Simulation summary

Task: estimate the r²SCAN result for tetragonal CoCu2NiRu2Ti6 (#107) (remark: doubtful: the cell and its end members may not have kept one structure).
Answer: energy of mixing ΔE_mix (reference states: Ti3RuCoCu and Ti3RuNiCu, both in space group P4mm) -0.894 meV atom⁻¹

Q: What does PBEsol give for rhombohedral Cd5SSe4 (#160) (remark: without LO-TO splitting)?
A: The highest optical phonon frequency at Γ is 273 1/cm.

Q: What does PET-MAD-S 1.6 (machine-learned potential) give for Sr2Mg2ZnAg3Si4 (Cm)?
A: The vt (polycrystal) is 2.534 km s⁻¹ and the elastic Debye temperature θD is 306.0 K.

Q: What does r²SCAN give for trigonal Hf3O2S2Zr (#156)?
A: The D(E) averaged from about 0.2 eV below to about 0.2 eV above EF is 0.323 states/eV per atom.

Task: estimate the BEEF-vdW result for tetragonal Ca2LaNbO6 (#87) (remark: doubtful).
Answer: harmonic average of the effective mass of holes over crystal directions 1.696 m_0

Task: estimate the PET-OMat-S (machine-learned potential) result for rhombohedral NSc2 (#166).
Answer: frequency of the lowest Γ-point optical mode (negative values denote imaginary frequencies) 207.6 1/cm

Q: What does PET-OMat-S (machine-learned potential) give for monoclinic HgMg2PbTe4 (#10)?
A: The highest Γ-point phonon frequency of the simulation cell is 247.8 1/cm.

Task: estimate the PBEsol result for cubic aluminum tantalate (AlTaO4) (#216).
Answer: atomic volume 23.9 Å³/atom
Experiment gives AlTaO4 (C2/m) a volume of 11.73 Å³/atom (diffraction).

Q: What does vdW-DF-cx give for tetragonal Mg3O4Zn (#123) (uniaxial [100] strain of -3%)?
A: The calculated energy gap is 2.75 eV.

Task: estimate the HSE06 result for CePdBi (P63/mmc).
Answer: magnetic moment per atom 0.34 Bohr magnetons per atom

Q: What does SevenNet-l3i5 (machine-learned potential) give for zincblende cadmium selenide (uniaxial [110] strain of -3%)?
A: The E_strain is 3.424 meV atom⁻¹ and the stress along the uniaxial loading direction (positive for tension) is -1.221 GPa.

Q: What does PBEsol give for cubic AlCo4Nb (#216) (uniaxial [001] strain of -0.75%)?
A: The atomic volume is 11.7 Å³/atom.

Q: What does HSE06 give for tetragonal Ag2GeTe4Zn (#82)?
A: The electron effective mass is 0.09 m_0.

Task: estimate the HSE06 result for orthorhombic Ag2F5OP (#44).
Answer: calculated energy gap 3.78 eV

Q: What does PBEsol give for monoclinic BCa2Co2Si (#12)?
A: The D(E) averaged from about 0.4 eV below to about 0.4 eV above EF is 0.561 states/eV per atom and the highest Γ-point phonon frequency of the simulation cell is 836.9 1/cm.

Task: estimate the HSE06 result for monoclinic BrCaClH4O2 (#8).
Answer: frequency of the lowest Γ-point optical mode (negative values denote imaginary frequencies) 41.48 1/cm